DFT results

Calculations on SrGeTe2 (space group P4/mmm, tetragonal) with TASK yield a directional harmonic mean hole mass ⟨1/mh*⟩⁻¹ of 0.108 m0. Calculations on LiTiIrSn (space group F-43m, cubic) (keeping the LiHfIrSn lattice) with DFT (r2SCAN) yield a directional harmonic mean hole mass ⟨1/mh*⟩⁻¹ of 0.800 m0, a Hill-averaged shear modulus GH of 57.35 GPa, a Hill-averaged Young's modulus of 146.7 GPa, a second-order elastic constant C11 of 162.6 GPa and a second-order elastic constant C12 of 84.18 GPa. Calculations on AgGaS2 (space group R3m, rhombohedral) with DFT (PBEsol) yield a directional harmonic mean hole mass ⟨1/mh*⟩⁻¹ of 0.592 m0 and a median optical transition energy of 4.449 eV. With DFT (PBEsol), we obtain for K2Na3Br5 (space group C2/m) (remark: doubtful) a directional harmonic mean hole mass ⟨1/mh*⟩⁻¹ of 1.250 m0. With mBEEF, we obtain for BaCa3O4 (space group Cmmm, orthorhombic) (remark: doubtful) a directional harmonic mean hole mass ⟨1/mh*⟩⁻¹ of 1.145 m0. With r2SCAN+D3(BJ), we obtain for SnS2 (space group R-3m, rhombohedral) (pressurized to 1 GPa) (remark: doubtful) a directional harmonic mean hole mass ⟨1/mh*⟩⁻¹ of 0.698 m0. Calculations on K3Cl2Br (space group P-3m1, trigonal) with PBEsol+D3 (remark: doubtful) yield a directional harmonic mean hole mass ⟨1/mh*⟩⁻¹ of 1.941 m0. Calculations on Ca2SbH (space group P4/nmm, tetragonal) with DFT (r2SCAN) yield a directional harmonic mean hole mass ⟨1/mh*⟩⁻¹ of 0.465 m0, a Hill-averaged shear modulus GH of 33.62 GPa, a Hill-averaged Young's modulus of 80.75 GPa, a second-order elastic constant C11 of 84.17 GPa and a second-order elastic constant C12 of 26.88 GPa. Calculations on AlB6As7 (space group R3, rhombohedral) with DFT (r2SCAN) yield a directional harmonic mean hole mass ⟨1/mh*⟩⁻¹ of 0.227 m0. With GFN1-xTB (tight binding), we obtain for WSe2 (space group P-6m2, hexagonal) (biaxially strained by -3% in the (0001) plane) (remark: doubtful: it relaxed to a cell whose proportions differ from the given one's by over 8%) a directional harmonic mean hole mass ⟨1/mh*⟩⁻¹ of 1.087 m0, an elastic strain energy of 22.83 meV per atom and a mean in-plane stress (negative in compression) of -6.633 GPa. When WSe2 (2H (Bernal-stacked) bilayer, P63/mmc) is measured, the hole mass is 0.38 m_e (few layers, 2 layers, scanning SET compressibility). Calculations on Cs2AgBiBr6 (space group Fm-3m, cubic) (pressurized to 1.5 GPa) with r2SCAN+D3(BJ) yield a directional harmonic mean hole mass ⟨1/mh*⟩⁻¹ of 0.341 m0. Calculations on Ga7AlTe2Se6 (space group P3m1, trigonal) (+1% uniaxial strain parallel to [1-100]) with AK13 yield a directional harmonic mean hole mass ⟨1/mh*⟩⁻¹ of 0.636 m0. Calculations on zinc-blende CdS (under +0.75% shear between [110] and [001]) with DFT (PBEsol) yield a directional harmonic mean hole mass ⟨1/mh*⟩⁻¹ of 0.272 m0, an elastic strain energy of 0.115 meV per atom and a shear stress σs of 0.198 GPa. In experiments on unstrained CdS (wurtzite, P63mc), the hole mass is 0.8 m_e. With r2SCAN+D3(BJ), we obtain for C26H26S2 (space group P-1, triclinic) (pressurized to 4 GPa) (remark: doubtful) a directional harmonic mean hole mass ⟨1/mh*⟩⁻¹ of 1.115 m0. Calculations on Li2SnTe3 (space group Imm2) with DFT (r2SCAN) (remark: doubtful) yield a directional harmonic mean hole mass ⟨1/mh*⟩⁻¹ of 0.942 m0. With hybrid DFT (HSE06), we obtain for CsHS (space group P21/m) (remark: doubtful) a directional harmonic mean hole mass ⟨1/mh*⟩⁻¹ of 1.315 m0. Calculations on CsBiSSe (space group R3m, rhombohedral) (biaxially strained by +1.6% in the (0001) plane) with DFT (r2SCAN) yield a directional harmonic mean hole mass ⟨1/mh*⟩⁻¹ of 0.944 m0, an elastic strain energy of 3.317 meV per atom and a mean in-plane stress (negative in compression) of 1.001 GPa. With AM05, we obtain for parawollastonite-type CdSiO3 (remark: doubtful) a directional harmonic mean hole mass ⟨1/mh*⟩⁻¹ of 3.698 m0. With DFT (r2SCAN), we obtain for PbS2O8 (space group C2/m) (remark: doubtful) a directional harmonic mean hole mass ⟨1/mh*⟩⁻¹ of 4.590 m0. With DFT (PBEsol), we obtain for cubic perovskite AgTaO3 a directional harmonic mean hole mass ⟨1/mh*⟩⁻¹ of 1.604 m0, a Hill-averaged shear modulus GH of 91.71 GPa, a Hill-averaged Young's modulus of 241.9 GPa, a second-order elastic constant C11 of 457.4 GPa and a second-order elastic constant C12 of 105.2 GPa. With r2SCAN+D4, we obtain for Cd3Be5S4Se4 (space group P3m1, trigonal) (pressurized to 16 GPa) a directional harmonic mean hole mass ⟨1/mh*⟩⁻¹ of 0.408 m0. With HSE06+D3(BJ), we obtain for C28H12F4N4O2S2 (space group P-1, triclinic) (pressurized to 4 GPa) (remark: doubtful) a directional harmonic mean hole mass ⟨1/mh*⟩⁻¹ of 0.882 m0. Calculations on C2H14F4O5SeZr (space group P-1, triclinic) with rVV10 (remark: doubtful) yield a directional harmonic mean hole mass ⟨1/mh*⟩⁻¹ of 6.556 m0. With r2SCAN+D3(BJ), we obtain for demicheleite-(Br) (BiSBr) (space group Pnma) a directional harmonic mean hole mass ⟨1/mh*⟩⁻¹ of 0.931 m0.